When perovskite rubidium cobalt fluoride is calculated with optB88-vdW, the spin moment of Co is 2.50 μB. When RbCoF3 (phase not stated) is measured, the ordered moment is 3 μB (for Co, 4.2 K).
When orthorhombic GaDy4SbS9 [Aea2] is calculated with PBE+D3, the lattice constant a is 13.391 Å, the lattice constant b is 13.673 Å and the lattice constant c is 13.883 Å. When it is measured, a = 13.476, b = 13.81, c = 14.011 Å (293 K, diffraction, on the paper's own axes).
When rock-salt RbCl [Fm-3m] is calculated with LAK (remark: without LO-TO splitting), the highest zone-center phonon is 132 cm-1. Experiment gives RbCl (Fm-3m) a highest zone-centre phonon of 118 cm⁻¹ (film, far-infrared transmission).
We ran BEEF-vdW on orthorhombic FeOCl (iron oxychloride) [Pmmn] (remark: in its own antiferromagnetic order) and found that its magnetic moment is 0.00 μB/atom.